Computed values

Within r2SCAN, Al4Ir5Nb [P4/mmm] is found to have a volume of 13.9 Å³/atom. Within HSE06, TiHf3C4 [I4/mmm] (remark: doubtful: it includes the strain energy of another functional's geometry) is found to have a formation energy of -1.00 eV/atom. ZnCdMgS3 [R3m] (+1% [11-20] uniaxial strain) was studied in PBEsol, where its energy relative to the unstrained cell equals 0.396 meV/atom and its uniaxial stress, positive in tension equals 0.572 GPa. Within PBEsol, CuCdCa4O6 [C2/m] is found to have a calculated band gap of 0.34 eV. Al3Ru5 [P-6m2] was studied in PET-OMAD-S (machine-learned potential), where its volume equals 14.0 Å³/atom. wurtzite GaP (under biaxial strain of +0.5% in the (11-20) plane) was studied in PBEsol, where its calculated band gap equals 1.29 eV. In experiments on GaP (P63mc), the band gap is 2.19 eV (nanostructure, film, 10 K, photoluminescence excitation). Within HSE06, Ag3Al3Ti2 [Pm] (remark: doubtful: the cells may differ in a second way, such as a distortion that only some of them made, so their differences needn't come from the stated change) is found to have a density of states within about 0.4 eV of the Fermi level of 0.412 states/eV per atom and a highest zone-centre vibration of the computed cell of 333.3 cm⁻¹. TiSi2C3 [P3m1] was studied in PET-OMAD-S (machine-learned potential), where its volume equals 11.2 Å³/atom. Within PBEsol, Au5Ir2 [C2/m] is found to have a lowest optical phonon at the zone centre (negative if imaginary) of 62.70 cm⁻¹. ScZrSi2Bi2 [P4mm] was studied in r2SCAN (remark: without LO-TO splitting), where its highest zone-center phonon equals 309 cm-1. Within HSE12s, Sc6AlN7 [Immm] (-1.6% biaxial strain in the (001) plane) is found to have a calculated band gap of 1.21 eV. Cu4P [I4/m] was studied in MACE-MPA-0 (machine-learned potential), where its shear modulus (Hill average) equals 28.78 GPa, its Young's modulus (Hill average) equals 80.39 GPa, its elastic constant C11 equals 168.3 GPa, its elastic constant C12 equals 117.5 GPa, its elastic constant C13 equals 116.9 GPa and its elastic constant C33 equals 137.1 GPa.